Calculated properties

With DD-r2SCANH, we obtain for monoclinic ZnWO₄ a computed band gap of 5.03 eV.
Calculations on KRbS [#194] with AM05 yield a m_h* (harmonic average over directions) of 0.745 m_e.
Calculations on Pb₃MgSe₂Te₂ [#160] (+2% biaxial strain parallel to (101̄0), zero out-of-plane strain) with HSE06 hybrid DFT yield a computed smallest direct gap of 1.246 eV, an E_strained − E_unstrained of 6.663 meV/atom and an avg. in-plane stress (+ = tension) of 1.556 GPa.
With HISS, we obtain for InGa4P5 [R3m] (-1% uniaxial strain along [0001]) a computed smallest direct gap of 2.297 eV.
Calculations on Ga2Al3As3Sb2 [Imm2] (-1.5% biaxial strain in the (001) plane) with HSE06 hybrid DFT yield a computed smallest direct gap of 1.437 eV, an E_strained − E_unstrained of 3.913 meV/atom and an avg. in-plane stress (+ = tension) of -1.678 GPa.
When LaTaO4 (P21/c) is measured, the highest zone-centre phonon is 832 cm⁻¹ (polycrystal, 97.5% dense, infrared reflectivity fit). Calculations on LaTaO₄ [#88] with r2SCAN meta-GGA (remark: without LO-TO splitting) yield a highest Γ-point phonon frequency of 826 cm⁻¹.
With optB88-vdW, we obtain for Zr₂Rh₂AsP [#115] (remark: without LO-TO splitting) a highest Γ-point phonon frequency of 267 cm⁻¹.
Calculations on CaEu5Zn4Ga2 [I4/mmm] with DFT (PBEsol) yield a volume of 24.2 Å^3/atom.
Calculations on Sr4PbS5 [I4/m] with rev-vdW-DF2 yield a ΔH_f of -2.04 eV atom⁻¹.
With PET-OMat-S (machine-learned potential), we obtain for ordered Ga₀.₂₅Al₀.₇₅N [#166] a volume of 8.7 Å^3/atom.
With DFT-LDA, we obtain for NaCdPS₄ [#82] a volume of 24.8 Å^3/atom.
With SevenNet-l3i5 (machine-learned potential), we obtain for ZrNi₂Si₂ [#139] (under biaxial strain of +2.4% in the (001) plane) an E_strained − E_unstrained of 8.896 meV/atom and an avg. in-plane stress (+ = tension) of 4.123 GPa.
With r2SCAN+SOC, we obtain for Y₃Co₂Ga [#123] (under biaxial strain of -2.25% in the (001) plane) a computed band gap of 0.00 eV.
With HSE06 hybrid DFT, we obtain for Ag2Cu2InSn [I4mm] (on the lattice of Pd2Cu2InSn) an electronic DOS in a window of about ±0.2 eV centered on the Fermi energy of 0.246 states/eV per atom.
As measured, SnO2 (rutile, P42/mnm) has a highest zone-centre phonon of 777 cm⁻¹ (single crystal, B2g mode). With rigid-ion Morse (force field), we obtain for SnO₂ [#61] (remark: doubtful: this method may have relaxed the cell to another structure than the given one; without LO-TO splitting) a highest Γ-point phonon frequency of 819 cm⁻¹.
Calculations on Sr₃Ti₂SnO₉ [#164] (-2.4% [112̄0] uniaxial strain) with r2SCAN meta-GGA yield an ε(0) of 84.8.
With DFT (PBEsol), we obtain for Mo₂IrSi₃ [#123] a C33 of 359.6 GPa, a C44 of 68.81 GPa, a Voigt-Reuss-Hill Poisson ratio ν_VRH of 0.381, an aggregate compressional wave velocity V_P of 5.833 km/s, a polycrystalline transverse sound velocity of 2.558 km/s and a θ_D^el of 361.8 K.
With r2SCAN meta-GGA, we obtain for Ba₃O₂Se [#164] a computed smallest direct gap of 2.142 eV.
With HSE06 hybrid DFT, we obtain for CaZr2SeO8 [Cmmm] (on the lattice of CaZr2TeO8) a frequency of the lowest Γ-point optical mode (negative values denote imaginary frequencies) of 79.66 cm⁻¹.
Calculations on HfZrSe₃Te [#156] with rev-vdW-DF2 yield a volume of 26.6 Å^3/atom.
Calculations on CaAuSb [#186] with DFT (PBEsol) yield a frequency of the lowest Γ-point optical mode (negative values denote imaginary frequencies) of 51.27 cm⁻¹.
Calculations on TaAgCo₄ [#216] (at the lattice parameters of TaRhCo₄) with PET-OMat-S (machine-learned potential) (remark: without LO-TO splitting) yield a highest Γ-point phonon frequency of 367 cm⁻¹.
With rVV10, we obtain for SOCl2 [P21/m] (at 1 GPa) (remark: without LO-TO splitting) a highest Γ-point phonon frequency of 1174 cm⁻¹.
With vdW-DF-cx, we obtain for CaCdSe₂ [#123] (remark: without LO-TO splitting) a highest Γ-point phonon frequency of 216 cm⁻¹.